DFT results

crystal; symmetry; system; experimental value; theory; remark; result
AuBrIK; R3m; at 1.5 GPa; -; GLLB-SC; -; mean electron effective mass 0.06 m_e
Cu3Ni; I4/mmm; +2% uniaxial strain along [100], other dimensions held; -; WC; doubtful: the average over energy may be far from the value at the Fermi level itself, and can even change the other way; density of states within about 0.2 eV of the Fermi level 0.473 states/eV per atom
Ti; Im-3m; -; -; PBEsol; doubtful: the cell is unstable against strain in DFT; "elastic constant C11 100.9 GPa; elastic constant C12 119.3 GPa; elastic constant C44 38.97 GPa"
Na2NbO6Ta; P4/m; -; -; r2SCAN; -; hole mass (harmonic mean over directions) 1.639 m_e
CoLi2MnP2; P-4m2; -; -; PBEsol; -; theoretical band gap 0.0 eV
Pb6S3Se5Zn2; Pm; -; -; PBEsol; -; theoretical band gap 0.5 eV
In4SSe2Te; -; two-dimensional crystal; -; HSE06@PBE; doubtful; electron affinity 4.2 eV
InAlSb2; P3m1; +1.2% biaxial strain in the (0001) plane; -; HSE06; -; theoretical band gap 0.7 eV
MnSi2; I4/mmm; -; -; LDA; -; bulk modulus 209 GPa
beta-CSi; -; -2% biaxial strain in the (001) plane; unstrained CSi (3C (zinc blende), F-43m): highest zone-centre phonon 797.5 cm⁻¹ (292 K, FTIR reflectance); EDIP (force field); without LO-TO splitting; highest zone-center phonon frequency 1119 cm-1
B2Co6Sn5; P-62m; -; -; PBE; -; volume 14 Å³/atom
AlGa3P3Sb; P3m1; +1.5% biaxial strain in the (10-10) plane; -; PBEsol; -; "lattice constant c 13.30 Å; density 4.134 g/cm³; mean distance to the nearest neighbour 2.415 Å; shortest distance from Sb to its first shell of neighbours 2.570 Å; longest distance from Sb to its first shell of neighbours 2.666 Å; strain normal to the (10-10) plane -0.985 %"